Simulation summary

1. NaEr(SO4)2 (P21/m): DFT (r2SCAN) (remark: without LO-TO splitting) highest optical phonon frequency at Γ 1290 1/cm
2. KNaSi2O5 (P21/c): DFT (r2SCAN) (remark: without LO-TO splitting) highest optical phonon frequency at Γ 1154 1/cm
3. RbCO2N4 (C2/c): DFT (r2SCAN) (remark: without LO-TO splitting) highest optical phonon frequency at Γ 1467 1/cm
4. monoclinic BaMo3O10 (barium trimolybdate) (P21/c, no. 14): DFT (r2SCAN) (remark: without LO-TO splitting) highest optical phonon frequency at Γ 1000 1/cm
5. trigonal ordered ZnTe0.5Se0.5 (P3m1, no. 156): r²SCAN+rVV10 (remark: without LO-TO splitting) highest optical phonon frequency at Γ 214 1/cm
6. Ba7SrTi8O24 (I4mm): DFT (r2SCAN) (remark: has imaginary modes; without LO-TO splitting) highest optical phonon frequency at Γ 785 1/cm
7. Cu2HgI4 (P-42m): r²SCAN+rVV10 (remark: without LO-TO splitting) highest optical phonon frequency at Γ 143 1/cm
8. GdFe3(BO3)4 (R32): r²SCAN+U (remark: without LO-TO splitting) highest optical phonon frequency at Γ 1295 1/cm; vs measured: highest zone-centre phonon = 1280 cm⁻¹ (295 K, polarized Raman scattering)
9. rhombohedral BaZn(CO3)2 (R-3, no. 148): DFT (r2SCAN) (remark: has imaginary modes; without LO-TO splitting) highest optical phonon frequency at Γ 1413 1/cm
10. orthorhombic ordered SnSe0.5S0.5 (Pmc21, no. 26): r²SCAN+rVV10 (remark: without LO-TO splitting) highest optical phonon frequency at Γ 272 1/cm
11. BaZnF4 (Pnma): DFT (r2SCAN) (remark: without LO-TO splitting) highest optical phonon frequency at Γ 517 1/cm
12. rhombohedral BaNi2(PO4)2 (R-3, no. 148): r²SCAN+U (remark: without LO-TO splitting) highest optical phonon frequency at Γ 1165 1/cm
13. rhombohedral calcium palladium fluoride (CaPdF6) (R-3, no. 148): DFT (r2SCAN) (remark: without LO-TO splitting) highest optical phonon frequency at Γ 593 1/cm
14. monoclinic bismuth ruthenium oxide (BiRuO4) (P21/c, no. 14): DFT (r2SCAN) (remark: without LO-TO splitting) highest optical phonon frequency at Γ 730 1/cm
15. cubic ordered Hg0.75Zn0.25S (P-43m, no. 215): r²SCAN+rVV10 (remark: without LO-TO splitting) highest optical phonon frequency at Γ 300 1/cm
16. cubic Rb2SiF6 (rubidium hexafluorosilicate) (Fm-3m, no. 225): DFT (r2SCAN) (remark: without LO-TO splitting) highest optical phonon frequency at Γ 726 1/cm; vs measured: highest zone-centre phonon = 732 cm⁻¹ (powder, infrared absorption in Nujol mull)
17. orthorhombic Tb2Se3 (terbium(III) selenide) (Pnma, no. 62): DFT (r2SCAN) (remark: without LO-TO splitting) highest optical phonon frequency at Γ 207 1/cm
18. tetragonal Bi2OS2 (P4/nmm, no. 129): r²SCAN+rVV10 (remark: without LO-TO splitting) highest optical phonon frequency at Γ 483 1/cm
19. Sr2InTaO6 (P21/c): DFT (r2SCAN) (remark: without LO-TO splitting) highest optical phonon frequency at Γ 813 1/cm
20. SrPdRhO6 (P312): DFT (r2SCAN) (remark: without LO-TO splitting) highest optical phonon frequency at Γ 656 1/cm
21. wolframite-type ScTaO4 (P2/c): DFT (r2SCAN) (remark: without LO-TO splitting) highest optical phonon frequency at Γ 831 1/cm
22. tetragonal NiIrSbO6 (P42nm, no. 102): r²SCAN+U (remark: without LO-TO splitting) highest optical phonon frequency at Γ 780 1/cm
23. tetragonal lanthanum nickel silicide (LaNi2Si2) (I4/mmm, no. 139): DFT (r2SCAN) (remark: without LO-TO splitting) highest optical phonon frequency at Γ 336 1/cm
24. klockmannite copper(II) selenide (P63/mmc, no. 194): DFT (r2SCAN) (remark: has imaginary modes; without LO-TO splitting) highest optical phonon frequency at Γ 262 1/cm; vs measured: highest zone-centre phonon = 262 cm⁻¹ (hexagonal CuSe, powder, micro-Raman spectroscopy)
25. Mo2O3 (R-3c): r²SCAN+U (remark: without LO-TO splitting) highest optical phonon frequency at Γ 650 1/cm
26. orthorhombic SiNF (Pmn21, no. 31): r²SCAN+rVV10 (remark: without LO-TO splitting) highest optical phonon frequency at Γ 1028 1/cm
27. κ-aluminum fluoride: DFT (r2SCAN) (remark: without LO-TO splitting) highest optical phonon frequency at Γ 767 1/cm
28. orthorhombic Se (selenium) (C2221, no. 20): r²SCAN+rVV10 (remark: without LO-TO splitting) highest optical phonon frequency at Γ 296 1/cm; vs measured: Se (trigonal, P3121): highest zone-centre phonon = 237 cm⁻¹ (A1 Raman)
29. monoclinic potassium iron oxide (K3FeO3) (C2/m, no. 12): r²SCAN+U (remark: without LO-TO splitting) highest optical phonon frequency at Γ 650 1/cm
30. triclinic BaZn2(BO3)2 (P-1, no. 2): DFT (r2SCAN) (remark: without LO-TO splitting) highest optical phonon frequency at Γ 1299 1/cm
31. monoclinic calcium bismuth titanium oxide (CaBiTiO5) (P21/c, no. 14): DFT (r2SCAN) (remark: has imaginary modes; without LO-TO splitting) highest optical phonon frequency at Γ 741 1/cm
32. Ba2ZnTeO6 (R-3m): DFT (r2SCAN) (remark: has imaginary modes; without LO-TO splitting) highest optical phonon frequency at Γ 743 1/cm